Simulation summary

ordered Ga₀.₈₇₅Al₀.₁₂₅N [Cm, #8], pressurized to 8 GPa by r2SCAN -> a 21.13 Å, lattice parameter b 3.139 Å, cell length c 5.436 Å, mass density 5.977 g/cm3, average nearest-neighbor distance ⟨d_NN⟩ 1.909 Å
Sn₂BiScSe₂S₃ [Cm, #8], (001) plane strained biaxially by +3.6% by PBEsol -> conduction-band effective mass 0.24 m₀
ordered Ga₀.₅Al₀.₅As [P4̄m2, #115], [100], [001] shear strain component = +5.4% by PET-OMat-S+D3(BJ) (machine-learned potential) -> E(ε) − E(0) 10.96 meV per atom, shearing stress 2.848 GPa
Ti2BiAs [R-3m] by PET-MAD-S 1.6 (machine-learned potential) -> softest optical mode frequency at q = 0 (negative if unstable) 102.3 cm-1
Al₄InGaP₄As₂ [Cm, #8], +3% strain applied along the [001] axis by r2SCAN -> directional harmonic mean hole mass ⟨1/m_h*⟩⁻¹ 0.273 m₀, E(ε) − E(0) 7.433 meV per atom, uniaxial stress σ (positive in tension) 3.653 GPa
RuGe₃O₈ [Immm, #71] by r2SCAN -> directional harmonic mean hole mass ⟨1/m_h*⟩⁻¹ 1.999 m₀, largest local magnetic moment (spin contribution) 1.480 μ_B
Fe3Co5 [Pmmm] by MACE-MPA-0 (machine-learned potential) (remark: without LO-TO splitting) -> maximum zone-center phonon frequency (no LO-TO splitting) 267 cm-1
Ni₃Co [P6₃/mmc, #194], (0001) plane strained biaxially by -1.2% by PBEsol -> magnetic moment per atom 0.90 μ_B/atom; vs experiment: unstrained Co0.25Ni0.75 (alloy, Fm-3m): saturation moment per atom 0.89 μB
CrCo5Cu2 [I4/mmm] by BEEF-vdW (remark: doubtful) -> density of states within about 0.2 eV of the Fermi energy 1.245 states/eV per atom, spin polarization near the Fermi level -62.51 %, largest local magnetic moment (spin contribution) 2.048 μ_B
Rb₂NaFeBr₆ [Fm3̄m, #225] by mBEEF (remark: not the ground state; doubtful) -> directional harmonic mean hole mass ⟨1/m_h*⟩⁻¹ 1.387 m₀
alpha-SnSe [Pnma] by HSE06 -> calculated lowest direct bandgap 1.410 eV; vs experiment: smallest direct gap 1.07 eV (orthorhombic (GeS-type, Pnma), single crystal, 20 K, photoreflectance)
ordered Sr₀.₅Ca₀.₅NbO₃ [Pmn2₁, #31] by r2SCAN -> average volume per atom 12.7 Å3/atom
K2NiF4-type Ca2SiO4 [I4/mmm] by rigid-ion Morse (force field) -> compression modulus 176 GPa; vs experiment: Ca2SiO4 (P21/c): bulk modulus 103 GPa (powder)
NbSTe [Cm], at 3 GPa by r2SCAN (remark: doubtful: the average over energy may be far from the value at the Fermi level itself, and can even change the other way) -> density of states within about 0.4 eV of the Fermi energy 0.613 states/eV per atom
MoPt2Se4STe [Cm] by HSE06 (remark: doubtful: it includes the strain energy of another functional's geometry) -> enthalpy of formation -0.33 eV/atom
Sc₂Rh₄Pd₂B [I4/mmm, #139] by PBEsol -> density of states within about 0.2 eV of the Fermi energy 0.838 states/eV per atom, isotropic shear modulus μ (Hill approximation) 82.88 GPa, Hill-averaged Young's modulus 219.0 GPa, stiffness matrix element C11 343.1 GPa, stiffness matrix element C12 119.8 GPa, stiffness matrix element C13 154.6 GPa
Al₃B₃N₄As₂ [P3m1, #156], (0001) plane strained biaxially by -1.5% by rev-vdW-DF2 -> density of states within about 0.4 eV of the Fermi energy 0.099 states/eV per atom, E(ε) − E(0) 5.507 meV per atom, average in-plane stress (tensile positive) -5.267 GPa
Pt8Ni [I4/mmm] by rMS-RPBEl (remark: doubtful: it includes the strain energy of another functional's geometry) -> enthalpy of formation -0.04 eV/atom
TaCo [P4/mmm, #123], at the lattice parameters of TaPd by PBEsol -> density of states within about 0.2 eV of the Fermi energy 1.332 states/eV per atom, mean magnitude of the group velocity on the Fermi surface 3.785 10⁵ m/s, stiffness matrix element C11 255.2 GPa, stiffness matrix element C12 70.64 GPa, stiffness matrix element C13 80.58 GPa, stiffness matrix element C33 122.0 GPa
OsRuRh₈ [P2/m, #10], (100) plane strained biaxially by -3% by PBEsol -> average volume per atom 13.0 Å3/atom
ZnHg3P8 [C2/m], +0.75% biaxial strain in the (100) plane by HSE06+D3(BJ) -> calculated energy band gap 0.00 eV
Nb₃Co₂PtSi₃ [P3m1, #156] by PBEsol -> magnetic moment per atom 0.07 μ_B/atom
Mn₂TiS₄ [Cm, #8], +1.6% equibiaxial strain in (001), other strain components zero by WC -> density of states within about 0.2 eV of the Fermi energy 0.560 states/eV per atom, spin polarization near the Fermi level 7.74 %, largest local magnetic moment (spin contribution) 4.317 μ_B
RbLiH2Br2Cl2 [C2], +2.4% uniaxial strain along [010] by r2SCAN -> average volume per atom 25.8 Å3/atom
Mg₃Cd₂HgTe₆ [Cm, #8] by PET-MAD-S 1.6 (machine-learned potential) -> isotropic shear modulus μ (Hill approximation) 12.42 GPa, Hill-averaged Young's modulus 33.49 GPa, Hill-averaged Poisson ratio 0.348, v_L (polycrystal) 3.244 km s⁻¹, transverse sound velocity v_t of the polycrystalline aggregate 1.567 km s⁻¹, Debye temperature from elastic constants 161.0 K
CsIO₃ [R3m, #160], (0001) plane strained biaxially by -0.8% by BLYP -> calculated energy band gap 2.58 eV; vs experiment: unstrained CsIO3 (R3m): band gap 4.2 eV (powder)
MgZr2Pt9 [P4/mmm] by r2SCAN+D3(BJ)+SOC -> density of states within about 0.4 eV of the Fermi energy 0.518 states/eV per atom
HfNi₄Hg [F4̄3m, #216] by LDA -> average volume per atom 12.6 Å3/atom
V₁₁Cr [Cmmm, #65] by r2SCAN -> a 4.139 Å, lattice parameter b 12.77 Å, cell length c 5.953 Å, mass density 6.466 g/cm3, average nearest-neighbor distance ⟨d_NN⟩ 2.542 Å
K₂SI₃Br₃ [Fmm2, #42], +2.4% equibiaxial strain in (001), other strain components zero by HSE06 -> calculated energy band gap 1.64 eV
AlB2-type NbB2 [P6/mmm], +3% shear strain between [11-20] and [0001] by optPBE-vdW -> density of states within about 0.2 eV of the Fermi energy 0.369 states/eV per atom, mean magnitude of the group velocity on the Fermi surface 7.751 10⁵ m/s, E(ε) − E(0) 5.683 meV per atom, shearing stress 6.319 GPa
GeSb₂Se₄ [I4̄m2, #119] by optB88-vdW (remark: without LO-TO splitting) -> maximum zone-center phonon frequency (no LO-TO splitting) 131 cm-1